## monoclinic Hf3CN2 (space group P2/m), (100)-plane biaxial strain: +1%
PET-OMAD-S (machine-learned potential) results
average volume per atom: 12 Å³/atom

## CoCu3Al5 (space group P2/m)
GGA-PBEsol results
average volume per atom: 15 Å³/atom

## PbBi2SnO6 (space group R32), at 2.5 GPa
PET-OMAD-S (machine-learned potential) results
average volume per atom: 16 Å³/atom

## trigonal Ga2AlBAs4 (space group P3m1), -3% uniaxial strain parallel to [1-100]
GGA-PBE results
average volume per atom: 21 Å³/atom

## rhombohedral NaLiTaVO6 (space group R3), (11-20)-plane biaxial strain: +1.2%
PET-OMAD-S+D3(BJ) (machine-learned potential) results
average volume per atom: 11 Å³/atom

## orthorhombic CrO3 (space group Ama2), (001)-plane biaxial strain: -1.2%
PBE+D3(BJ) results
average volume per atom: 14 Å³/atom
expt.: unstrained CrO3 (Ama2): volume = 14.71 Å³/atom (diffraction)

## tetragonal Ti6AgAu (space group I4/mmm)
GGA-PBE results
average volume per atom: 17 Å³/atom

## monoclinic Sc4InN5 (space group C2/m), -1% uniaxial strain parallel to [010]
PET-MAD-S 1.6 (machine-learned potential) results
average volume per atom: 11 Å³/atom

## orthorhombic YSc4InN6 (space group Amm2), (001)-plane biaxial strain: -2.4%
MACE-MPA-0 (machine-learned potential) results
average volume per atom: 14 Å³/atom

## Cd3Se2Te (space group P3m1)
PET-MAD-S 1.6 (machine-learned potential) results
average volume per atom: 31 Å³/atom

## cubic RbAu (space group Pm-3m)
CHGNet 0.3.0 (machine-learned potential) results
average volume per atom: 37 Å³/atom
expt.: volume = 34.64 Å³/atom (diffraction)

## tetragonal Pb2TiZrO6 (space group P4/mmm)
SevenNet-l3i5 (machine-learned potential) results
average volume per atom: 14 Å³/atom

## hexagonal NaBaBi (space group P-62m)
SevenNet-0 (machine-learned potential) results
average volume per atom: 38 Å³/atom
expt.: volume = 36.16 Å³/atom (diffraction)

## trigonal Ti5NbN6 (space group P-3m1), +0.75% uniaxial strain parallel to [1-100]
r²SCAN results
average volume per atom: 10 Å³/atom

## tetragonal NaLaPb2O6 (space group I-42m)
MACE-MPA-0 (machine-learned potential) results
average volume per atom: 15 Å³/atom

## CoPt2Si6 (space group P-3m1)
r²SCAN results
average volume per atom: 15 Å³/atom